DFT results

SrB2PbO6 (R-3) (+3% isotropic strain within the (0001) plane) was studied in PBEsol, where its volume equals 12.8 A^3/atom.

NiPt4Fe5 (P4/mmm) (+1.5% axial strain along [001] at fixed cross-section) was studied in PET-OMat-S (machine-learned potential), where its E_strained − E_unstrained equals 2.561 meV/atom and its uniaxial stress (tension positive) equals 3.377 GPa.

Ti2ScB6 (P6/mmm) was studied in HSE06, where its elastic tensor component C33 equals 461.6 GPa, its elastic tensor component C44 equals 255.2 GPa, its Poisson's ratio (Voigt–Reuss–Hill average) equals 0.105, its longitudinal sound velocity vl (polycrystalline) equals 11.83 km s⁻¹, its polycrystalline shear wave velocity equals 7.856 km s⁻¹ and its Debye temperature derived from elastic moduli equals 1236 K.

Within SCAN, W2Ca3N6 (I4/mmm) (under biaxial strain of +2% in the (001) plane, other dimensions fixed) is found to have an electronic density of states near the Fermi level (within about 0.4 eV) of 0.081 states/eV per atom.

Within HSE03, Sn3In5AuCu3 (Cm) is found to have a theoretical E_gap of 0.00 eV.

IrPO2F6 (Cmmm) was studied in rev-vdW-DF2, where its max. atomic spin moment ms equals 1.203 Bohr magnetons.

C6H6Ga2F2O4 (P-1) was studied in HSE06+D3, where its theoretical lowest direct band-gap energy E_dir equals 4.681 eV.

Within vdW-DF2, Ca4N2Se (Cmcm) (at p = 20 GPa) is found to have a theoretical E_gap of 0.96 eV.

Mn6NiBi2 (P-62m) (-2% biaxial strain in the (10-10) plane) was studied in r2SCAN (remark: doubtful), where its degree of spin polarisation around EF equals 18.93 %.

MoTiSe4 (C2/m) was studied in r2SCAN+rVV10, where its formation energy per atom equals -0.87 eV atom⁻¹.

Within PBEsol+DMFT, Ni7SiAs2 (I4/mmm) is found to have a largest paramagnetic-state d-shell local moment at long times of 0.059 Bohr magnetons, a max. instantaneous d moment of 0.995 Bohr magnetons and a m*/m_band of 1.325.

Within r2SCAN, HfWTi2Si4 (Pmm2) (at 6 GPa) is found to have a volume of 14.9 A^3/atom.

AlAu (P213) was studied in HISS+SOC, where its electronic density of states near the Fermi level (within about 0.2 eV) equals 0.155 states/eV per atom.

ordered Mg0.25Cd0.75Te (R3m) was studied in r2SCAN, where its theoretical E_gap equals 1.45 eV.

Within r2SCAN, Pt3Ge (P63/mmc) is found to have a formation energy per atom of -0.10 eV atom⁻¹.

Within PET-OMAD-S (machine-learned potential), dimagnesium silicate (P-3m1) (uniaxial [1-100] strain of -1.5%) is found to have a volume of 10.4 A^3/atom. As measured, unstrained Mg2SiO4 (Pnma) has a volume of 10.37 Å³/atom (diffraction).

Within HISS, C22H8S6 (P-1) (at p = 1 GPa) is found to have a theoretical E_gap of 1.43 eV.

Within PBEsol+SOC, ReRb3H6 (Fm-3m) is found to have a magnetic moment of 0.19 μB/atom.

Within r2SCAN, BiSnAg2 (P3m1) is found to have a formation energy per atom of 0.11 eV atom⁻¹.

Within SevenNet-l3i5 (machine-learned potential), Hf3Si2 (P4/mbm) is found to have an elastic tensor component C44 of 79.93 GPa, a Poisson's ratio (Voigt–Reuss–Hill average) of 0.291, a longitudinal sound velocity vl (polycrystalline) of 4.620 km s⁻¹, a polycrystalline shear wave velocity of 2.508 km s⁻¹ and a Debye temperature derived from elastic moduli of 317.0 K.

InCu4Ca (F-43m) (at p = 2 GPa) was studied in r2SCAN, where its a-axis length equals 7.149 Å, its theoretical density equals 7.436 g/cm3, its mean nearest-neighbor separation equals 2.663 Å, its d_min(In–first shell) equals 2.962 Å, its longest In–neighbour distance in the first coordination sphere equals 3.096 Å and its volumetric change equals -1.953 %.

Within rev-vdW-DF2, Sn2Hf2S5Se3 (Pm) is found to have a formation energy per atom of -0.96 eV atom⁻¹.

AgCS3 (R-3c) was studied in HSE06, where its electronic density of states near the Fermi level (within about 0.2 eV) equals 0.303 states/eV per atom.

Within PBEsol+DMFT, Mn3AsCl2Br (Pm) (on the lattice of Cd3AsCl2Br) is found to have a largest paramagnetic-state d-shell local moment at long times of 4.867 Bohr magnetons and a max. instantaneous d moment of 4.881 Bohr magnetons.

Within r2SCAN, Cd2SbCl (R3m) is found to have a lowest ω_opt(Γ) (< 0 if imaginary) of 13.46 cm⁻¹.

Within rVV10, TaSnTiTe6 (P3m1) is found to have a formation energy per atom of -0.28 eV atom⁻¹.

Al2NP (R3m) (under biaxial strain of +1.6% in the (10-10) plane, other dimensions fixed) was studied in r2SCAN+D3(BJ), where its theoretical E_gap equals 0.00 eV.

Y4SeS2 (R-3m) was studied in PBEsol, where its electronic density of states near the Fermi level (within about 0.2 eV) equals 0.567 states/eV per atom, its Hill-averaged shear modulus GH equals 38.08 GPa, its modulus of elasticity (Hill average) equals 98.31 GPa, its elastic tensor component C11 equals 138.6 GPa, its elastic tensor component C12 equals 32.84 GPa and its elastic tensor component C13 equals 59.02 GPa.

Within GFN1-xTB (tight binding), Co3Si (P63/mmc) is found to have a volume of 10.5 A^3/atom.

BiIrSe (P213) (uniaxial [111] strain of -1.6%) was studied in WC, where its theoretical lowest direct band-gap energy E_dir equals 1.010 eV.

Within PET-OMat-S+D3(BJ) (machine-learned potential), C8H2Cl4O4 (C2/m) (at p = 4.5 GPa) is found to have a volume of 11.8 A^3/atom.

Within DD-r2SCANH, LiClF6 (R-3) is found to have an absorption edge at α = 10 μm⁻¹ of 6.825 eV, a reflectance at 589 nm of 6.183 %, a n at 589 nm of 1.662, an extinction coefficient at 589 nm of 0.000, a n at 193 nm of 2.260 and an extinction coefficient at 193 nm of 0.000.